{"compound": "Hg4BeSe4Te", "space_group": "Imm2", "method": "r²SCAN+rVV10", "computed band gap E_g [eV]": 0.00}
{"compound": "In2S2Se", "space_group": "I41md", "method": "DD-r²SCANH", "computed band gap E_g [eV]": 3.41}
{"compound": "CaFePtSi2", "space_group": "I-4m2", "method": "HSE06 hybrid DFT", "computed band gap E_g [eV]": 0.00}
{"compound": "Cs2CaMgSb2", "space_group": "P-4m2", "system": "cell parameters taken from Cs2CaMgBi2", "method": "r²SCAN+D3(BJ)", "computed band gap E_g [eV]": 1.48}
{"compound": "rock-salt MgTe", "system": "+4.5% biaxial (111) strain at constant perpendicular cell length", "method": "HSE06 hybrid DFT", "computed band gap E_g [eV]": 0.71, "experiment": "unstrained MgTe (phase not stated): band gap 3.49 eV"}
{"compound": "ZrSi2O6", "space_group": "C2/m", "method": "r²SCANh", "computed band gap E_g [eV]": 5.28}
{"compound": "ordered MgSe0.25Te0.75", "space_group": "R3m", "system": "-2.4% biaxial (0001) strain at constant perpendicular cell length", "method": "GW (G0W0 from r²SCAN)", "computed band gap E_g [eV]": 3.57}
{"compound": "ordered Sc0.5Al0.5N", "space_group": "Pmmn", "system": "ε_[100] = +3%, uniaxial", "method": "BLYP", "computed band gap E_g [eV]": 1.09}
{"compound": "ordered Mg0.75Zn0.25Te", "space_group": "Pmm2", "method": "B1WC", "computed band gap E_g [eV]": 2.79}
{"compound": "4H-SnS2", "space_group": "P63mc", "system": "+2.25% [1-100]/[0001] shear strain", "method": "r²SCAN+D3(BJ)", "computed band gap E_g [eV]": 1.59, "experiment": "unstrained SnS2 (4-layer polytype, P63mc): band gap 2.22 eV (optical absorption)"}
{"compound": "Cu2ZnSnS2Se2", "space_group": "C2", "method": "r2SCAN meta-GGA", "remark": "doubtful: the gap is so narrow that the bands may be crossed or inverted", "computed band gap E_g [eV]": 0.13}
{"compound": "Ga7N2P4As", "space_group": "R3m", "method": "HSE06 hybrid DFT", "computed band gap E_g [eV]": 0.00}
{"compound": "BaMgSe2O6", "space_group": "R-3", "method": "HSE06 hybrid DFT", "computed band gap E_g [eV]": 5.79}
{"compound": "Ir", "space_group": "R-3m", "method": "TPSS", "computed band gap E_g [eV]": 0.00, "experiment": "Ir (phase not stated): band gap 0 eV (metallic, no gap)"}
{"compound": "ZnAl2GeN4", "space_group": "I-42m", "method": "GLLB-SC", "computed band gap E_g [eV]": 4.52}
{"compound": "15R-ZnS", "space_group": "R3m", "system": "ε_[11-20] = +1.2%, uniaxial", "method": "HSE12s", "computed band gap E_g [eV]": 3.56, "experiment": "unstrained ZnS (phase not stated): band gap 3.54 eV (bulk)"}